Computed values

- boron phosphide (BP) (P63/mmc), two-dimensional structure, 2 layers: MS2 theoretical lowest direct band-gap energy E_dir 0.704 eV; vs measured: BP (F-43m): smallest direct gap = 4.25 eV (film, photo- and electroreflectance)
- Cs2BrCl (P4/mmm): DFT (r2SCAN) volume 38.1 A^3/atom
- sodium lithium carbide Na5LiC6 (Imm2), (010) surface plane, 12.1 Å film: DFT (LDA) E_vac − E_CBM 1.63 eV
- PbGe2Si3C3Sn3 (Cm): DFT-PBEsol density of electronic states g(E) within roughly 0.4 eV on either side of the Fermi level 0.240 states/eV per atom
- Al2TeSe (R3m), neutral interstitial Li, 28-atom cell: optB86b-vdW (remark: doubtful: the moment doesn't fit the electron count, so bands are partly filled on this k-mesh) total magnetic moment per cell 0.761 μB, max. atomic spin moment ms 0.009 μB
- Zn5S3Se2(11-20) slab (R3m), 7.9 Å film: RPBE theoretical lowest direct band-gap energy E_dir 2.731 eV
- gallium aluminum phosphide GaAl2P3 (P3m1), (11-20) surface plane, 5.8 Å film: DFT-PBE E_vac − E_VBM 5.58 eV
- Si3GeO8 (C2), B substituting for Si (site 1 of 2), 1 in 12: DFT (r2SCAN) substitution energy E_sub 4.54 eV
- cesium rubidium oxide CsRbO2 (Imm2), (100) surface plane, 10.5 Å film: HSE06@PBE E_vac − E_CBM 0.89 eV
- Sb2SSeI2 (Pmn21): HSEsol theoretical largest gap near EF 1.996 eV, theoretical highest occupied to lowest unoccupied eigenvalue gap 1.996 eV
- GeSiO4(010) slab (Cmmm), 6.2 Å film: DFT-PBE E_vac − E_CBM 5.66 eV
- chromium molybdenum tungsten nitride Cr4Mo3WN8 (P-3m1): DFT-PBE (remark: doubtful) volume 9.2 A^3/atom
- gallium (Ga) (Cmce): CHGNet 0.3.0 (machine-learned potential) (remark: doubtful: it relaxed to a cell whose proportions differ from the given one's by over 8%) volume 20.6 A^3/atom; vs measured: volume = 19.59 Å³/atom (diffraction)
- lead mercury sulfide PbHgS2 (R3m), (11-20) surface plane, 8.2 Å film: HSE06@PBE E_vac − E_CBM 3.57 eV
- CuPt-ordered In2PAs (R3m), (11-20) surface, 4.2 Å film: hybrid DFT (HSE06) theoretical lowest direct band-gap energy E_dir 2.429 eV
- indium gallium selenide InGaSe2 (P-6m2): DFT-PBEsol theoretical largest gap near EF 0.427 eV, theoretical highest occupied to lowest unoccupied eigenvalue gap 0.427 eV